First-principles data

crystal, space group, case, theory, result, measured
rock-salt MnO, Fm-3m, start: HSE06, spin-polarised G0W0@HSE06 (with PBE+U's spin-orbit coupling added), "HSE06+G0W0 band gap with spin-orbit coupling 3.64 eV; exchange splitting of the conduction band minimum from G0W0 on top of HSE06 including spin-orbit coupling 0.00 eV; onset of unoccupied d states measured from EC (G0W0+SOC, HSE06 starting point) 2.06 eV", -
As3 Mn2 Na2 O11, P1, -, r2SCAN+U, enthalpy of formation -1.75 eV atom⁻¹, -
Th3P2, I41/amd, -, DFT (r2SCAN), mass per unit volume 8.80 g/cm³; cohesion energy 6.13 eV atom⁻¹; DOS at the Fermi level 0.869 per eV per atom, -
Ge1 I2, R-3m, -, r2SCAN+rVV10, mass per unit volume 5.06 g/cm³; signed distance to the hull of all other phases (positive above) -40 meV atom⁻¹; cohesion energy 2.63 eV atom⁻¹, Ge1 I2 (P-3m1): cohesive energy 2.31 eV per atom (heats of formation)
Ba1 Ge1 Ni2 P1, Pnma, -, "PET-MAD, harmonic (on a structure that the potential relaxed and DFT didn't)", "minimum optical mode frequency at Γ from a machine-learning force field (MLFF, imaginary modes negative) 43 cm⁻¹; highest Γ-point phonon frequency without LO-TO splitting (machine-learning potential) 391 cm⁻¹; lowest vibrational wavenumber among modes that double the unit cell (machine-learned force field, negative when imaginary) 25 cm⁻¹; MLIP minimum phonon frequency ω_min (negative if imaginary, otherwise 0) 0 cm⁻¹; maximum phonon frequency (machine-learning potential) 396 cm⁻¹; mean phonon frequency ⟨ω⟩ (MLIP) 182 cm⁻¹", -
Tl2CuF4, Cmce, -, r2SCAN+rVV10, calculated minimum direct band gap 1.44 eV, -
ilmenite-type CuVO3, R-3, -, r2SCAN+rVV10, total magnetic moment per atom 0.00 Bohr magnetons per atom, -
Pt3 Si1, Pnma, -, DFT (r2SCAN), total magnetic moment per atom 0.00 Bohr magnetons per atom, -
KCuZnTe2, I-4m2, -, r2SCAN+rVV10, enthalpy of formation -0.62 eV atom⁻¹, -
paraelectric hexagonal YMnO3, -, -, r2SCAN+U, calculated E_gap 1.13 eV, "YMnO3 (P63cm): optical gap 1.35 eV (powder, absorption edge)"
Br5 Cs2 Tc1, P4/mmm, -, r2SCAN+rVV10, largest local moment 2.79 Bohr magnetons; spontaneous magnetization 0.00 T; energy gain of the FM state over the most stable alternative spin configuration -97 meV per magnetic atom, -
UOI, P4/nmm, compare: mixture, DFT-PBEsol, V_PBEsol 23.38 Å³ per atom; PBEsol formation energy -1.899 eV atom⁻¹; PBEsol max. site moment 1.92 Bohr magnetons, -
rocksalt KH, -, -, DFT (r2SCAN), total magnetic moment per atom 0.00 Bohr magnetons per atom, -
F3 Na1 Ni1, Pm-3m, -, r2SCAN linear response, magnon bandwidth from linear-response theory 127 meV; Curie-Weiss temperature from linear response -468 K; magnon velocity from linear response 44.0 km s⁻¹, "F3 Na1 Ni1 (orthorhombic, Pnma): Curie-Weiss temperature -280 K"
Na2EuS2, P-3m1, -, "r2SCAN+U, with Eu²⁺ and U = 5 eV", lowest-lying empty 4f level position calculated with r2SCAN + Hubbard U 11.3 eV; r2SCAN+U energy of the highest occupied 4f state 1.0 eV, -
FeVO3(OH), Cc, -, hybrid DFT (HSE06), largest local moment 3.94 Bohr magnetons; spontaneous magnetization 0.00 T, -
Co1 Fe4 Ir1 Ni2, P4/mmm, -, DFT (r2SCAN), calculated E_gap 0.00 eV, -
Co2 Fe1 Mn1, P4/mmm, -, DFT (r2SCAN), largest local moment 3.12 Bohr magnetons; spontaneous magnetization 2.30 T; spin polarization ratio at the Fermi energy (absolute value) 46 %; energy gain of the FM state over the most stable alternative spin configuration 191 meV per magnetic atom, -
Ba1 Cu2 Te2, Pnma, -, DFT (r2SCAN), mass per unit volume 6.67 g/cm³; signed distance to the hull of all other phases (positive above) 20 meV atom⁻¹; cohesion energy 3.74 eV atom⁻¹, -
HgThSe2, R-3m, -, hybrid DFT (HSE06), calculated E_gap 2.19 eV, -
K2 O8 P2 V1, P4bm, -, r2SCAN+U, largest local moment 0.71 Bohr magnetons; spontaneous magnetization 0.00 T; energy gain of the FM state over the most stable alternative spin configuration -1 meV per magnetic atom, -
NdHO, P-62m, -, DFT (r2SCAN), V/N 12.2 Å³ per atom, -
Hg3AsTe4Cl, P63mc, -, r2SCAN+rVV10, V/N 31.5 Å³ per atom, -
Be1 Mn1 Pt1, P4/nmm, -, DFT (r2SCAN), mass per unit volume 10.42 g/cm³; signed distance to the hull of all other phases (positive above) 125 meV atom⁻¹; cohesion energy 4.75 eV atom⁻¹; DOS at the Fermi level 0.35 per eV per atom, -